PrAs (Fm-3m): calculated and measured properties

Formation energy. Calculations give -1.547 eV/atom with rev-vdW-DF2, -1.488 eV/atom with BEEF-vdW, -1.838 eV/atom with r2SCANh, -1.5 eV/atom with DFT (PBE), -1.776 eV/atom with HSE06+D3, -1.75 eV/atom with HSEsol, -1.739 eV/atom with HSE06 hybrid DFT, -1.546 eV/atom with vdW-DF3-opt2, -1.549 eV/atom with optB86b-vdW, -1.767 eV/atom with PBE0, -1.779 eV/atom with r2SCAN meta-GGA, -1.508 eV/atom with DFT-LDA, -1.507 eV/atom with DFT (PBEsol) and -1.776 eV/atom with r2SCAN+rVV10. Experiment gives -73.4 kcal/mol, or -1.59 eV/atom (formation enthalpy, NaCl structure).

Lattice constant a. Calculations give 6.068 Å with r2SCAN+rVV10, 6.09 Å with r2SCAN meta-GGA, 6.002 Å with DFT (PBEsol), 6.089 Å with r2SCAN-L, 6.078 Å with optB88-vdW, 6.243 Å with vdW-DF2, 5.983 Å with HSE06+D3, 6.086 Å with DFT (PBE), 6.043 Å with revTPSS, 5.956 Å with DFT-LDA, 6.09 Å with r2SCAN0, 6.079 Å with HSE06 hybrid DFT, 6.032 Å with MS2 and 6.082 Å with PBE0. Measurements give 6 Å (NaCl type (B1)).

Density. Calculations give 6.42 g/cm³ with r2SCAN+rVV10, 6.919 g/cm³ with DFT (PBEsol) and 6.35 g/cm³ with DFT (PBE). Measurements give 6.606 g/cm³ (NaCl type).

Volume. Calculations give 28.28 Å³/atom with r2SCANh, 29.43 Å³/atom with LAK, 28.24 Å³/atom with r2SCAN meta-GGA, 28.12 Å³/atom with PBE0, 26.41 Å³/atom with DFT-LDA, 26.94 Å³/atom with revPBE+D3, 28.22 Å³/atom with DFT (PBE), 29.28 Å³/atom with B3LYP, 28.04 Å³/atom with r2SCAN+D4, 27.02 Å³/atom with DFT (PBEsol), 27.93 Å³/atom with r2SCAN+rVV10, 27.85 Å³/atom with r2SCAN+D3, 26.77 Å³/atom with HSE06+D3 and 28.08 Å³/atom with HSE06 hybrid DFT. Measurements give 26.96 Å³/atom (diffraction).